First-principles data

According to PET-OMat-S (machine-learned potential), SnSSe (space group Cm) has a mean atomic volume of 26.0 A^3/atom.
According to r2SCAN, Ta₃VO₁₀ (space group Pm, no. 6) ((001) biaxial strain, ε = +1.6%) has a mean atomic volume of 13.7 A^3/atom.
According to PBEsol, LiGaSTe (space group Aem2, no. 39) has a mean atomic volume of 24.6 A^3/atom.
According to PET-MAD-S 1.6 (machine-learned potential), rock-salt rubidium chloride ((001) biaxial strain, ε = +3%) has a mean atomic volume of 38.1 A^3/atom. Measurements on unstrained RbCl (Fm-3m) find a volume of 35.63 Å³/atom (diffraction).